Simulation summary

Compound	Space group	System	Method	Remark	Result	lab value
SnV2ZrSe8	P-3m1, #164	AFM stacking of FM (0001) layers	rev-vdW-DF2	-	density of states N(E) averaged over approximately E_F ± 0.4 eV 0.528 states/eV per atom; largest local spin magnetic moment μ_spin 1.272 Bohr magnetons; energy relative to the ferromagnetically initialized configuration -0.27 meV per V atom	-
IrMnSrAs2	F222, #22	[001] axis strained uniaxially by -1.6%	PBEsol	-	density of states N(E) averaged over approximately E_F ± 0.4 eV 0.550 states/eV per atom; largest local spin magnetic moment μ_spin 2.409 Bohr magnetons; energy relative to the unstrained structure 0.754 meV per atom; uniaxial tensile stress (negative in compression) -0.725 GPa	-
NiLa2O4	Cmce, #64	under 10 GPa	N12	-	density of states N(E) averaged over approximately E_F ± 0.4 eV 0.239 states/eV per atom; spin polarisation near the Fermi level -42.21 %; largest local spin magnetic moment μ_spin 0.375 Bohr magnetons	NiLa2O4 (Cmce) at ambient pressure: ordered moment 1.7 μB (for Ni, roughly, by neutron diffraction)
Cu2V3Ta	Pm, #6	-	OFR2	-	density of states N(E) averaged over approximately E_F ± 0.4 eV 0.897 states/eV per atom	-
orthorhombic RuSrO3	-	[010]–[100] shear strain: +3.38%	rMS-RPBEl	doubtful: the average over energy may be far from the value at the Fermi level itself, and can even change the other way	density of states N(E) averaged over approximately E_F ± 0.4 eV 0.820 states/eV per atom	-
MoW2ZrSe3S5	Pm, #6	-	GAM	-	density of states N(E) averaged over approximately E_F ± 0.4 eV 0.299 states/eV per atom	-
Ag5Ni3	Cmmm, #65	nonmagnetic calculation	PBEsol	doubtful	density of states N(E) averaged over approximately E_F ± 0.4 eV 1.315 states/eV per atom	-
T′-type Ni2La3O6	-	-	HSE06	-	density of states N(E) averaged over approximately E_F ± 0.4 eV 0.161 states/eV per atom	-